{"compound": "K3P4F3", "space_group": "P2/m", "method": "r2SCAN meta-GGA", "formation energy [eV per atom]": -1.68}
{"compound": "K2AgBi", "space_group": "Cmcm", "method": "r2SCAN+rVV10", "calculated least direct gap [eV]": 1.44}
{"compound": "Co1 Fe4 Mn1 Si2", "space_group": "R3m, #160", "method": "r2SCAN meta-GGA", "volume [Å³ per atom]": 11.1}
{"compound": "Cs2PbBi2Te5", "space_group": "R3m", "method": "r2SCAN, of the electrons alone, at long wavelengths", "birefringence": 1.061, "refractive index": 3.356}
{"compound": "As1 Mo1 Te2", "space_group": "P-3m1, #164", "method": "rev-vdW-DF2", "formation energy [eV per atom]": -0.18}
{"compound": "F6 In1 Na1 Tl2", "space_group": "Fm-3m, #225", "method": "HSE06 hybrid DFT", "calculated least direct gap [eV]": 5.60, "density [g/cm³]": 6.51, "energy above competing phases [meV/atom]": -19}
{"compound": "perovskite SrPdH3", "method": "GGA-PBEsol", "density [g/cm³]": 6.00, "states at Fermi level [per eV per atom]": 0.13}
{"compound": "Co1 Na2 S2", "space_group": "Ibam, #72", "method": "r2SCAN meta-GGA", "density [g/cm³]": 2.78, "energy above competing phases [meV/atom]": 1, "cohesive energy [eV/atom]": 3.54}
{"compound": "LuOI (lutetium oxyiodide)", "space_group": "P4/nmm, #129", "method": "r2SCAN meta-GGA", "density [g/cm³]": 7.40, "energy above competing phases [meV/atom]": 7}
{"compound": "Cr1 F3 Na3 O3", "space_group": "R3, #146", "method": "r2SCAN+rVV10", "magnetic moment [μB per atom]": 0.00}
{"compound": "Au2BrF", "space_group": "Cmm2", "method": "optB86b-vdW", "density [g/cm³]": 9.39, "energy above competing phases [meV/atom]": 125}
{"compound": "La1 O2 Rh1", "space_group": "P4/mmm, #123", "method": "a learned potential, which relaxed it where DFT didn't", "volume, as a learned potential alone relaxes it [Å³ per atom]": 13.65, "formation energy, as a learned potential alone relaxes it [eV per atom]": -2.239, "energy above rivals, as a learned potential alone relaxes it [meV per atom]": 334}
{"compound": "Ca1 Ga1 Ge1 H1", "space_group": "P3m1, #156", "method": "GGA-PBE", "volume [Å³ per atom]": 17.9, "experiment": "volume = 17.90 Å³/atom (diffraction)"}
{"compound": "Cd2 P2 Sr1", "space_group": "P-3m1, #164", "method": "r2SCAN meta-GGA", "magnetic moment [μB per atom]": 0.00}
{"compound": "Bi1 Hf2 S1", "space_group": "P-6m2, #187", "method": "r2SCAN meta-GGA", "formation energy [eV per atom]": -0.75}
{"compound": "Ge2 Pd2 Zr1", "space_group": "I4/mmm, #139", "method": "r2SCAN meta-GGA", "density [g/cm³]": 8.79, "cohesive energy [eV/atom]": 4.91, "states at Fermi level [per eV per atom]": 0.481}